Simulation summary

moissanite-6H (silicon carbide), P63mc starting geometry (form 2) | Vashishta (force field) | cell volume per atom: 10.3 A^3/atom [observed: volume 10.36 Å³/atom (6-layer polytype, diffraction)]
SnGeSi2O8 [P3], at 8 GPa | GGA-PBEsol | cell volume per atom: 15.5 A^3/atom
FeF2 [P42/mnm] | GGA-PBEsol | cell volume per atom: 11.8 A^3/atom [observed: volume 12.16 Å³/atom (diffraction)]
Ge2VSbTe5 [#156] | rev-vdW-DF2 | ΔEf: -0.11 eV atom⁻¹
YAlN2 [#160] | HSE | calculated lowest direct band-gap energy E_dir: 3.421 eV
ordered CdSe0.5Te0.5 [#156] | PET-OMat-S (machine-learned potential) | cell volume per atom: 33.1 A^3/atom
ordered Sn0.25Si0.25Ge0.5 [#160], uniaxial [0001] strain of -1.2% | PET-MAD-S 1.6 (machine-learned potential) | cell volume per atom: 24.9 A^3/atom
TbAs (terbium arsenide) [#139], fixed TbP cell | r²SCAN | magnetic moment per atom: 0.00 μ_B/atom
MgCdZn2S4 [#156], ε = +1.5% along [11-20], all other strain components zero | r2SCAN+D3(BJ) | calculated energy gap: 2.04 eV
ordered Sn0.5Si0.5O2 [#65] | GGA-PBE | calculated energy gap: 2.15 eV
ZnPb2O3, two-dimensional (2D) nanosheet | GGA-PBE | ionisation energy: 4.11 eV
Se5S [P1], +2% uniaxial strain along [001], other dimensions held | r2SCAN+D3(BJ) | total energy per atom referenced to zero strain: 1.931 meV/atom | stress along the uniaxial loading direction (positive for tension): 1.216 GPa